DFT results

## Ga2InPAs2 [P3m1]
r²SCAN results
Debye temperature from elastic wave velocities: 326.8 K

## SrPbGe2O6 [P4/mmm]
PBE+D3(BJ) results
remark: without LO-TO splitting
top zone-centre optical mode: 634 1/cm

## hexagonal perovskite NiRbCl3, ε_biax = -2.25% in the (0001) plane, all other strains zero
SevenNet-l3i5 (machine-learned potential) results
E_strain: 3.994 meV per atom
half-trace of the in-plane stress tensor (compression negative): -1.179 GPa

## AlGaO3 [R3m], biaxial ε∥ = -1.6%, (11-20) plane
TASK results
electron effective mass: 0.35 m_0

## CrBr2 [P-1]
PBE+D3(BJ) results
reciprocal of the direction-averaged inverse hole effective mass: 2.218 m_0
maximum local spin moment: 3.384 μB

## HfTe2 [P-3m1]
PBE+D3(BJ) results
cell volume per atom: 29 Å3/atom

## Ru2TaTi [P4/mmm]
PBEsol results
density of states N(E) averaged over approximately EF ± 0.2 eV: 0.782 states/eV per atom
average band velocity magnitude at EF: 3.150 10⁵ m/s

## SnTe [Fm-3m], same cell size and shape as GeTe
PBE results
mean nearest-neighbour distance: 3.000 angstrom
mean Sn-site bond distance (CN = 6): 3.000 angstrom

## demicheleite-(Cl) (BiSCl), uniaxially strained by -3% along [010]
HSE06@PBE results
theoretical band gap Eg: 2.5 eV
experiment: unstrained BiSCl (Pnma): band gap = 1.9 eV (powder)

## CuAu-ordered InAgSe2, biaxial ε∥ = +1.5%, (110) plane
PBEsol results
cell volume per atom: 27 Å3/atom
experiment: unstrained InAgSe2 (I-42d): volume = 27.00 Å³/atom (diffraction)

## WSnO5 [I4mm]
r²SCAN+rVV10 results
theoretical band gap Eg: 2.6 eV

## GeScInSe4 [I-4m2]
PBEsol results
cell volume per atom: 24 Å3/atom

## SnCs2Cl6 [I4/mmm]
PBE results
theoretical band gap Eg: 2.7 eV
experiment: SnCs2Cl6 (Fm-3m): optical gap = 4.89 eV (powder, diffuse reflectance)

## C36 Co2Nb [P6_3/mmc], under 10 GPa pressure
PBEsol results
density of states N(E) averaged over approximately EF ± 0.4 eV: 1.429 states/eV per atom

## B-Ta2O5, shear strain of +2.25% between the [001] and [010] directions
r²SCAN results
remark: doubtful
electron effective mass: 1.49 m_0

## MnSTe [P-6m2]
LDA (VWN) results
density of states N(E) averaged over approximately EF ± 0.2 eV: 0.653 states/eV per atom
spin polarization near EF: 71.43 %
maximum local spin moment: 1.614 μB

## Co4MoAl [F-43m]
PET-OMat-S (machine-learned potential) results
isotropic shear modulus μ (Hill approximation): 84.85 GPa
isotropic Young's modulus in the Voigt–Reuss–Hill (VRH) scheme: 224.0 GPa
C11: 292.5 GPa
C12: 164.8 GPa
C44: 102.7 GPa

## Mn4PbSrO6 [Cmmm]
PBE+U results
net magnetic moment μ: 1.4 μB per atom

## MoSSe [Cm], under 0.5 GPa pressure
PBE+D3(BJ) results
cell volume per atom: 18 Å3/atom

## rutile HfO2
PBEsol results
crystallographic density Dx: 9.455 g/cm^3
mean nearest-neighbour distance: 2.075 angstrom
unit-cell parameter a: 4.807 angstrom
lattice parameter c: 3.199 angstrom
minimum distance from Hf to any other atom: 2.075 angstrom
experiment: HfO2 (phase not stated): density = 10.2 g/cm³

## Cd2SeS [P-4m2]
r²SCAN+rVV10 results
cell volume per atom: 27 Å3/atom

## Ag4ScKO4 [I-4m2], under 20 GPa pressure
PBEsol results
cell volume per atom: 13 Å3/atom

## NbTaLi2O6 [R-3]
PET-OMat-S (machine-learned potential) results
cell volume per atom: 11 Å3/atom

## wurtzite MgTe [P6_3mc], biaxial ε∥ = -1.5%, (0001) plane
HSE06@PBE results
theoretical lowest direct band-gap energy E_dir: 3.287 eV
experiment: unstrained MgTe (β, wurtzite, P63mc): band gap = 3.49 eV (direct)